DFT results

| Formula | Symmetry | Case | Method | Volume [Å³/atom] | expt. |
|---|---|---|---|---|---|
| Rb2(OH)Br | P21/m | - | r2SCAN+rVV10 | 25.5 | - |
| YVO3 | Pnma, orthorhombic | - | r2SCAN+U | 11.3 | volume 11.14 Å³/atom (diffraction) |
| BiAlO4 | Cmmm, orthorhombic | - | DFT (r2SCAN) | 11.2 | - |
| CaZnSeS | P3m1, trigonal | - | hybrid DFT (HSE06) | 27.3 | - |
| La24Al7VO48 | Cm | - | hybrid DFT (HSE06) | 15.5 | - |
| PtGe64 | R-3m, rhombohedral | - | DFT (r2SCAN) | 22.8 | - |
| Sc4Ti3O12 | P-1, triclinic | - | DFT (r2SCAN) | 10.7 | - |
| FeB2O4 | C2/c, monoclinic | - | hybrid DFT (HSE06) | 8.0 | - |
| Cs2PbO2 | P-1 | - | hybrid DFT (HSE06) | 29.6 | - |
| rock salt magnesium selenide | - | - | DFT (r2SCAN) | 20.4 | - |
| La7Ta8SbO8N16 | P1, triclinic | - | hybrid DFT (HSE06) | 13.2 | - |
| ReGe2 | Pnma, orthorhombic | - | DFT (r2SCAN) | 15.4 | - |
| Sc4In3Al | P4/mmm | - | DFT (r2SCAN) | 21.5 | - |
| KTl2BS3 | P21/m, monoclinic | - | r2SCAN+rVV10 | 24.7 | - |
| NbRu35 | P-6m2, hexagonal | spin-restricted | DFT (r2SCAN) | 13.6 | - |
| Nb4GaB | P4/mcc, tetragonal | - | DFT (r2SCAN) | 15.4 | - |
| 1T-tantalum(IV) telluride | P-3m1, trigonal | - | rev-vdW-DF2 | 26.8 | TaTe2 (C2/m): volume 26.32 Å³/atom (diffraction) |
| Sc23MoSe24S24 | P1, triclinic | - | HSEsol | 20.2 | - |
| Ag2ZnSiSe3S | Cm, monoclinic | - | HSE06+D3 | 22.4 | - |
| Ca2Ni3Ga5 | Ibam, orthorhombic | - | DFT (r2SCAN) | 16.6 | - |
| SrPb3S4 | Pm-3m, cubic | - | r2SCAN+rVV10 | 26.4 | - |
| Cs10As2S8BrCl3 | Cm, monoclinic | - | HSEsol | 39.3 | - |
| indium sesquitelluride | Cc, monoclinic | - | r2SCAN+rVV10 | 36.1 | In2Te3 (F-43m): volume 35.18 Å³/atom (diffraction) |
| Sn5Te6 | C2/m | - | DFT (r2SCAN) | 33.0 | - |
| rhombohedral elemental antimony | - | spin-restricted | r2SCAN+rVV10 | 30.7 | Sb (R-3m): volume 30.14 Å³/atom (diffraction) |
| Al2WO6 | P42/mnm, tetragonal | - | r2SCAN+rVV10 | 9.6 | - |
| ThCr2Si2-type YIr2Si2 | - | - | DFT-PBEsol | 16.1 | YIr2Si2 (P4/nmm): volume 16.12 Å³/atom (293 K, diffraction) |
| skutterudite cobalt triantimonide | - | spin-restricted | r2SCAN+rVV10 | 22.9 | CoSb3 (Im-3): volume 23.05 Å³/atom (diffraction) |
| Ca7LaAg16Te16 | P-3m1, trigonal | - | HSEsol | 26.9 | - |
| Zr2PTe2 | R-3m, rhombohedral | - | r2SCAN+D4 | 25.4 | - |
| orthorhombic perovskite lanthanum indium oxide | - | - | r2SCAN+rVV10 | 13.9 | volume 13.97 Å³/atom (295 K, diffraction) |
| Sillén X1 phase BaBiO2Br | - | - | r2SCAN+rVV10 | 22.7 | - |